r²SCAN run on Cu2 Mg1 S1 Si1 Te3 [Cm, monoclinic] finished: high-frequency dielectric constant ε_∞ (r2SCAN) = 8.49
r2SCAN+rVV10 run on O2 Sr3 Te1 [Immm, orthorhombic] finished: formation energy per atom = -2.68 eV per atom
r²SCAN run on Hf5 N8 Ti2 [Cmcm, orthorhombic] finished: D_calc = 10.85 g/cm^3, decomposition energy (negative if stable) = 7 meV/atom, cohesive energy E_c = 7.20 eV per atom, DOS(E_F) = 0.23 per eV per atom
r²SCAN run on Cr2 Nb1 O6 [P4_2/mnm, tetragonal] finished: calculated VBM–CBM gap = 0.00 eV
GGA-PBEsol run on Ga1 Hf1 Pd2 [P6_3/mmc, hexagonal] finished: calculated VBM–CBM gap = 0.00 eV
r²SCAN run on Fe1 Li1 Pt2 [P4/mmm, tetragonal], neutral Fe-site vacancy (V_Fe), Fe-rich limit finished: defect formation enthalpy ΔH_f = 1.42 eV
r²SCAN run on Al4 Mo31 Rh5 [P4/mmm, tetragonal] finished: bulk modulus = 258 GPa
HSE run on Nb2 Si1 Te4 [P2_1/c, monoclinic] finished: calculated direct gap E_g^dir = 0.67 eV, bandgap calculated with spin–orbit coupling (SOC) = 0.32 eV; vs experiment: band gap 0.39 eV (monoclinic layered, 77 K, scanning tunnelling spectroscopy)
r²SCAN run on Cu2 La3 N4 Sr1 [Amm2, orthorhombic] finished: net spin moment = 0.00 μ_B/atom
r²SCAN run on Cu1 Hf3 In1 Pt2 Sn2 [P3m1, trigonal] finished: net spin moment = 0.00 μ_B/atom
r2SCAN+U run on Ba1 Bi1 F6 Rb1 [Cm, monoclinic] finished: bulk modulus = 46 GPa
r²SCAN run on Al3 Nb2 Os1 [P6_3/mmc, hexagonal] finished: v_F (rms) = 3.57 10⁵ m/s, plasma energy along the a direction = 3.38 eV, b-axis plasma energy ħω_p = 3.38 eV, ω_p,c = 3.54 eV
HSE run on Bi2 Mn4 O17 [P-1, triclinic] finished: calculated VBM–CBM gap = 2.21 eV
r2SCAN+rVV10 run on CuNbMo2Se6 [Pm] finished: mean atomic volume = 19.8 A^3/atom
r2SCAN, averaged at 300 K, over all directions run on Li2 S2 Zn1 [P4_2/nmc, tetragonal] finished: average hole effective mass = 1.12 mₑ
r²SCAN run on B1 Cd1 Mg1 [P-3m1, trigonal] finished: formation energy per atom = -0.10 eV per atom